First-principles data

Crystal & Symmetry & System & Method & Remark & B$_0$ [GPa] & lab value \\
\hline
CuIrSc & Cmcm & - & PET-OMAD-S (machine-learned potential) & - & 150 & - \\
ordered GaP$_{0.6}$As$_{0.4}$ & Cm & - & GFN1-xTB (tight binding) & - & 64 & - \\
VAg$_2$BaS$_4$ & I222 & - & PET-OMat-S (machine-learned potential) & - & 38 & - \\
Ta2CrCo3 & R-3m & - & r2SCAN & - & 270 & - \\
cristobalite-type BPO$_4$ & - & at 4 GPa & r2SCAN & - & 79 & BPO4 (I-4): bulk modulus = 56 GPa (powder, high-pressure X-ray diffraction) \\
tetragonal copper cadmium titanium sulfide Cu2CdTiS4 & I-42m & - & AM05 & - & 78 & - \\
Cu$_2$ZrGe & P6$_3$/mmc & - & PBEsol & - & 147 & - \\
YMn2Cd & R3m & - & PBEsol & doubtful & 53 & - \\